| Formula | Space group | System | Method | Remark | Result | experimental value |
|---|---|---|---|---|---|---|
| 1T-TiSeS | P3m1 | - | optB86b-vdW | - | density ρ 4.35 g cm⁻³; energy relative to competing phases -3 meV/atom; electronic DOS g(E_F) 0.22 per eV per atom | - |
| monoclinic Zn₇La₈C₈Sb | Cm, No. 8 | - | PBEsol | - | density ρ 6.26 g cm⁻³; energy relative to competing phases 62 meV/atom; electronic DOS g(E_F) 0.70 per eV per atom | - |
| BiSb3Te6 | R3m | - | HSE06 with spin-orbit coupling | - | calculated band gap 0.13 eV | BiSb3Te6 (alloy, R-3m): band gap = 0.17 eV (FTIR absorption edge) |
| orthorhombic NiEuN | Pnma, No. 62 | - | r2SCAN | - | enthalpy of formation -0.81 eV atom⁻¹ | - |
| rhombohedral SbSiTe₃ | R3̄, No. 148 | - | r2SCAN+rVV10 | - | density ρ 5.43 g cm⁻³; energy relative to competing phases -24 meV/atom; cohesive energy per atom 3.14 eV atom⁻¹ | - |
| monoclinic TiAs₂O₇ | C2/c, No. 15 | (001) surface plane | r2SCAN | - | E_surf 0.91 J/m2 | - |
| K2Sb4S7 | C2/c | - | r2SCAN+rVV10 | - | mean atomic volume 26.9 Å³ per atom | volume = 27.20 Å³/atom (diffraction) |
| LaCoN3 | C2/m | (001) surface | HSE06, as a correction to r2SCAN+rVV10 | about 1.4 eV less on a face of like energy | HSE06 ionization potential 4.91 eV; HSE06 electron affinity 3.57 eV | - |
| hexagonal CoFe₃Nb₂ | P6₃/mmc, No. 194 | - | r2SCAN | - | bulk modulus B_0 159 GPa | - |
| hexagonal Zn₃Zr₄ | P6/mmm, No. 191 | - | r2SCAN | - | density ρ 7.07 g cm⁻³; energy relative to competing phases 19 meV/atom; cohesive energy per atom 4.14 eV atom⁻¹; electronic DOS g(E_F) 0.87 per eV per atom | - |
| rhombohedral GaFe₆ | R3̄m, No. 166 | species: O2 | r2SCAN | - | energy liberated on incorporation of O₂ 6.24 eV per molecule; O₂ mass uptake (step 1) 5.9 % | - |
| orthorhombic NbAlO₄ | Pbcn, No. 60 | - | G0W0 with the Bethe-Salpeter equation (from r2SCAN) | estimated for the indirect exciton, with the direct one at 4.17 eV | calculated G0W0+BSE optical gap 3.97 eV | - |